DFT results

| Crystal | Symmetry | Case | Functional | Remark | Result | measured |
|---|---|---|---|---|---|---|
| chromium diarsenide (CrAs2) | Pnnm | parallel (FM) spin order | PBEsol | - | largest single-site spin moment (m_max) 1.937 Bohr magnetons | - |
| K2HfPoO6 | Fm-3m | - | PBEsol | - | K0 147 GPa | - |
| HfZrSe2Te2 | P-3m1 | (0001) biaxial strain, ε = +0.5% | r2SCAN+D3(BJ) | doubtful: the gap is so narrow that the bands may be crossed or inverted | theoretical minimum direct band gap 0.655 eV | - |
| PbBPO5 | P3121 | +2.4% biaxial strain in the (10-10) plane | r²SCAN | - | volume per atom 12.3 Å^3/atom | unstrained PbBPO5 (P3121): volume 11.55 Å³/atom (diffraction) |
| KNiGaF6 | P312 | spins up-up-down | LDA (VWN) | - | largest single-site spin moment (m_max) 1.662 Bohr magnetons; energy measured from the state obtained with initially parallel spins -0.747 meV per Ni atom | - |
| YRh2B2C | I4/mmm | at 5 GPa | r²SCAN | - | volume per atom 12.0 Å^3/atom | - |
| Ta4VPd | Amm2 | - | r²SCAN | - | unit-cell edge length a 3.248 Å; lattice constant b 4.657 Å; cell parameter along the c axis 13.26 Å; ρ_calc 14.59 g/cm3; average nearest-neighbor distance ⟨dNN⟩ 2.706 Å; minimum distance from Ta to its nearest neighbors 2.641 Å | - |
| CrMn2 | Fd-3m | - | WC | doubtful: it includes the strain energy of another functional's geometry | ΔEf 0.10 eV atom⁻¹ | - |
| K5AgAs2 | R-3m | at the lattice parameters of Rb5AgAs2 | PET-OMat-S+D3(BJ) (machine-learned potential) | - | K0 11 GPa | - |
| RaCaScPO6 | F-43m | - | RS-DDH | - | theoretical energy band gap 5.77 eV | - |
| SrAuAs | P-6m2 | - | r²SCAN | - | unit-cell edge length a 4.452 Å; cell parameter along the c axis 4.370 Å; ρ_calc 7.958 g/cm3; average nearest-neighbor distance ⟨dNN⟩ 2.838 Å | - |
| inverse Heusler Fe2CoSi | F-43m | - | HSEsol | - | D(E) averaged from about 0.2 eV below to about 0.2 eV above EF 0.526 states/eV per atom; spin polarization around the Fermi energy -49.44 %; largest single-site spin moment (m_max) 3.013 Bohr magnetons | - |
| Hf2OsAl3 | P63/mmc | - | HSE06 | without LO-TO splitting | highest phonon wavenumber at q = 0 (without LO–TO splitting) 510 cm⁻¹ | - |
| CaCoFeGe2 | I-4m2 | - | r²SCAN | - | magnetic moment per atom 0.76 μB per atom | - |
| demicheleite-(Br) (bismuth thiobromide) | Pnma | - | rev-vdW-DF2 | - | theoretical energy band gap 1.86 eV | band gap 1.95 eV (experimental value quoted from Springer Materials) |
| VCo | Pm-3m | +1.5% axial strain in the [111] direction | HSE03 | - | magnetic moment per atom 1.01 μB per atom | - |